DFT results

## PbGeSe2 in Cm, no. 8
HISS+SOC results
remark: doubtful: it includes the strain energy of another functional's geometry
GeSe–PbSe mixing energy (R-3m endmembers as reference): 41.68 meV/atom

## Pd3Se in Cmcm, no. 63
optB88-vdW results
remark: doubtful: it includes the strain energy of another functional's geometry
ΔH_f: -0.09 eV per atom

## La4Pd2Ag5 in P2/m, no. 10, (001) slab, d_slab = 8.9 Å
HISS results
work function Φ: 3.70 eV

## MgYAu4Zn2, (11-20)-oriented film, around 9 Å in thickness
HISS results
calculated energy gap: 0.00 eV

## Ti2GaC MAX phase in P63/mmc, no. 194, Pt_Ga, 1 out of 8
DFT-HSE06 results
substitution energy E_sub: 0.16 eV

## Sc4AgCu in P4/mmm, no. 123, (110) slab, d_slab = 6.9 Å
DFT-r2SCAN results
remark: doubtful
average DOS within approximately ±0.2 eV of the Fermi level: 1.105 states/eV per atom
maximum site-projected spin moment: 0.279 Bohr magnetons

## MgPb7Se4S4 in Cm, no. 8
DFT-r2SCAN results
hole conductivity effective mass (directional harmonic mean): 0.275 m_0
MgPb7Se8–MgPb7S8 mixing energy (C2/m endmembers as reference): 6.938 meV/atom

## TiMo2Se6 in P3m1, no. 156, Te_Se (site 6 of 6), 1 out of 24
DFT-HSE06 results
remark: doubtful: the average over energy may be far from the value at the Fermi level itself, and can even change the other way
average DOS within approximately ±0.4 eV of the Fermi level: 0.108 states/eV per atom

## ordered In0.5Ga0.5P in Cm, no. 8, Sn_In (site 1 of 2), 25% Sn-doped
DFT-r2SCAN results
length of lattice vector a: 13.23 Å
lattice constant b: 4.004 Å
length of lattice vector c: 7.088 Å
⟨d_NN⟩ (dopant site, 4-fold coordination): 2.583 Å
per-atom volume change ΔV/V_0: 1.166 %

## CaTiF6 in Fm-3m, (001) surface, 12.3 Å film
DFT-r2SCAN results
ionization potential (IP): 9.71 eV

## CuZn2P2O8 in P-1, no. 2, (001) slab, d_slab = 18.4 Å
DFT-HSE06 results
ionization potential (IP): 8.67 eV

## LaInO3 in Imma, no. 74
SevenNet-l3i5 (machine-learned potential) results
atomic volume: 14.6 Å3/atom
observed: LaInO3 (Pnma): volume = 13.97 Å³/atom (295 K, diffraction)

## Mg9Si5 in P63/m, no. 176, Ir_Si (site 1 of 3), 1 out of 10
r2SCAN+D3(BJ) results
substitution energy E_sub: 0.30 eV

## HgGaTeI in P3m1, no. 156, two-dimensional (2D) nanosheet, 3L
optB88-vdW results
remark: doubtful
EA: 3.96 eV

## ordered Al0.5Ga0.5O in Imm2, no. 44
DFT (LDA) results
calculated energy gap: 2.57 eV

## KCrTe2 in R-3m, no. 166
MACE-MPA-0 (machine-learned potential) results
VRH shear modulus G: 18.19 GPa
E_Hill: 45.21 GPa
VRH Poisson's ratio: 0.243
longitudinal sound velocity v_l (polycrystalline): 3.351 km/s
isotropic aggregate V_S: 1.953 km/s
θ_D from elastic constants: 207.2 K

## Y2RuCo in P4/mmm, no. 123, Ni_Ru, 1 out of 8
vdW-DF-C09 results
average DOS within approximately ±0.4 eV of the Fermi level: 0.820 states/eV per atom

## Y5Rh2Pt in Fmmm, no. 69, neutral Va_Rh, cell size N_atoms = 32
DFT-r2SCAN results
average DOS within approximately ±0.4 eV of the Fermi level: 0.841 states/eV per atom

## HfTiNbPd in P4mm, (110) surface, 4.6 Å film
DFT-r2SCAN results
specific surface energy: 1.94 J/m²

## HfGeSi2O8 in Cmm2
DFT-HSE06 results
length of lattice vector a: 6.111 Å
lattice constant b: 6.323 Å
length of lattice vector c: 5.771 Å
volumetric mass density: 6.483 g/cm3
avg. NN distance r_NN: 1.813 Å
minimum distance between any two atoms: 1.756 Å

## ordered PtS1.5Se0.5 in P21/m, no. 11, two-dimensional (2D) nanosheet, number of layers: 1
DFT (LDA) results
calculated energy gap: 1.56 eV

## RbSb2 in C2/m, (110) surface, 8.0 Å film
DFT-HSE06 results
calculated energy gap: 1.03 eV

## BaTaIr in P4/nmm
DFT-r2SCAN results
length of lattice vector a: 4.550 Å
length of lattice vector c: 8.047 Å
volumetric mass density: 10.18 g/cm3
avg. NN distance r_NN: 2.911 Å
mean separation ⟨d⟩ between barium and its 14 closest neighbors: 3.786 Å

## Bi2Sb4Se3Te6 in Cm
PET-MAD-S 1.6+D3(BJ) (machine-learned potential) results
remark: without LO-TO splitting
highest Γ-point phonon frequency: 177 cm-1